Calculated properties

DFT-PBEsol run on zinc-blende HfC in F-43m finished: bulk modulus = 167 GPa; vs measured: HfC (Fm-3m): bulk modulus 241 GPa (298 K)
PBE+U run on Eu2InSi2 in P4/mbm, no. 127 finished: volume = 25.4 Å³/atom
rVV10 run on ScGe2SbTe5 in P3m1, no. 156 finished: lattice constant a = 4.284 Å, lattice constant c = 17.28 Å, density = 5.742 g/cm³, mean distance to the nearest neighbour = 2.963 Å, shortest distance from Sb to its first shell of neighbours = 3.002 Å, longest distance from Sb to its first shell of neighbours = 3.343 Å
non-SCC DFTB+LJ (tight binding) run on h-boron nitride, biaxially strained by +0.5% in the (0001) plane finished: calculated band gap = 3.39 eV; vs measured: unstrained BN (hexagonal layered, P63/mmc): band gap 6.08 eV (two-photon excitation spectroscopy)
PBE+D3(BJ) run on Mg2PCl in R3m, no. 160 finished: density = 1.958 g/cm³, mean distance to the nearest neighbour = 2.451 Å, lattice constant a = 4.218 Å, lattice constant c = 18.99 Å, mean distance from the Cl site to its 3 nearest neighbours = 2.612 Å
DFT-PBEsol run on ordered Cd0.5Zn0.5S0.75Se0.25 in P3m1, no. 156, biaxially strained by +1.5% in the (0001) plane finished: calculated smallest direct gap = 0.790 eV
PET-OMat-S (machine-learned potential) run on Hf3N4 (hafnium(IV) nitride) in I-43d, no. 220 finished: energy of formation = -1.57 eV/atom
DFT-PBEsol run on ZrMoO4 in P21, no. 4, uniaxial [001] strain of +1.5% finished: longest distance from Mo to its first shell of neighbours = 2.162 Å, mean transverse strain = -0.499 %
DFT-PBEsol run on ZrSiC2 in R3m, no. 160 finished: energy of formation = 0.03 eV/atom
DFT-PBE run on In3Al4P5As2 in Cm, no. 8, sheared by +2.4% between the [001] and [010] axes finished: mean distance to the nearest neighbour = 2.442 Å, shortest distance from Al to its first shell of neighbours = 2.384 Å, longest distance from Al to its first shell of neighbours = 2.480 Å
DFT (LDA) run on YSiGeNbO8 in I-4m2 finished: energy of formation = -2.97 eV/atom
DFT-r2SCAN run on ordered MgTe0.75Se0.25 in P-43m, no. 215 finished: calculated band gap = 2.69 eV
DFT (LDA) run on Ni (nickel) in I4/mmm, no. 139 finished: density of states at the Fermi level = 1.432 states/eV per atom, mean Fermi velocity = 3.225 10⁵ m/s, spin polarisation near the Fermi level = -60.85 %, largest spin moment on one atom = 0.561 μB; vs measured: Ni (fcc, Fm-3m): ordered moment 0.6 μB (for Ni, 0 K, neutron diffraction)
PET-OMat-S (machine-learned potential) run on ordered In0.5Ga0.5N in R3m, no. 160 finished: volume = 13.9 Å³/atom
r2SCAN+rVV10 run on InGaO3 in Pnma, no. 62 finished: volume = 10.5 Å³/atom; vs measured: InGaO3 (P63/mmc): volume 11.42 Å³/atom (diffraction)
PET-OMat-S (machine-learned potential) run on InGa2As3 in P3m1 finished: volume = 25.8 Å³/atom
MACE-MPA-0 (machine-learned potential) run on InGaS3 in P63/mmc, no. 194 finished: bulk modulus = 79 GPa
DFT-r2SCAN run on SnS2 (tin disulfide), 2D slab, isotropic in-plane strain of +4.5% finished: hole mass (harmonic mean over directions) = 1.835 m_e, energy relative to the unstrained cell = 42.95 meV/atom, mean in-plane stress, positive in tension = 3.598 N/m
SevenNet-0 (machine-learned potential) run on Cd2SbBr in P3m1 finished: shear modulus (Hill average) = 5.98 GPa, Young's modulus (Hill average) = 16.79 GPa, elastic constant C11 = 44.05 GPa, elastic constant C12 = 34.73 GPa, elastic constant C13 = 18.65 GPa, elastic constant C33 = 37.81 GPa
WC run on B2 lithium auride finished: density of states within about 0.2 eV of the Fermi level = 0.239 states/eV per atom, mean Fermi velocity = 11.10 10⁵ m/s
DFT-PBE run on ordered SnS0.2Te0.8 in I4/mmm, no. 139, pressurized to 1.5 GPa finished: lattice constant a = 4.420 Å, lattice constant c = 31.11 Å, density = 6.208 g/cm³, mean distance to the nearest neighbour = 3.041 Å
DFT-PBE run on GaAl2 in Cmcm, no. 63 finished: energy of formation = 0.03 eV/atom
DFT-r2SCAN run on TiSiGe in Pnma, no. 62 finished: density of states within about 0.4 eV of the Fermi level = 0.514 states/eV per atom
Stillinger-Weber (force field) run on Cd5HgS3Se3 in Cm, no. 8 finished: lowest optical phonon at the zone centre (negative if imaginary) = 63.83 cm⁻¹
DFT (LDA) run on anatase titanium dioxide in I41/amd, no. 141, uniaxial [001] strain of -2% finished: lattice constant a = 3.768 Å, lattice constant c = 9.277 Å, density = 4.027 g/cm³, mean distance to the nearest neighbour = 1.919 Å, shortest distance from Ti to its first shell of neighbours = 1.919 Å, longest distance from Ti to its first shell of neighbours = 1.956 Å; vs measured: unstrained TiO2 (anatase, I41/amd): a = 3.785, c = 9.513 Å (powder, diffraction database), density 3.9 g/cm³ (specific gravity)
DFT-PBE run on 2H-SiC in P63mc finished: lowest optical phonon at the zone centre (negative if imaginary) = 265.9 cm⁻¹
DFT-r2SCAN run on zinc-blende AlAs in F-43m finished: mean electron mass = 0.31 m_e; vs measured: electron mass 0.71 m_e (zinc blende, density-of-states)
DFT-PBEsol run on ordered In0.125Al0.875N in Cmmm, no. 65 finished: calculated smallest direct gap = 3.796 eV
DFT (LDA) run on GaVC2 in P3m1, no. 156 finished: density of states within about 0.2 eV of the Fermi level = 0.276 states/eV per atom
HSE06@PBE run on zinc blende ZnO finished: calculated smallest direct gap = 2.442 eV; vs measured: band gap 3.27 eV (zinc blende)
SCAN run on GeTaCSn in P3m1, no. 156, pressurized to 12 GPa finished: density of states within about 0.2 eV of the Fermi level = 0.593 states/eV per atom
DFT-PBEsol run on full-Heusler LiIrGa2 finished: volume = 13.7 Å³/atom; vs measured: volume 13.53 Å³/atom (diffraction)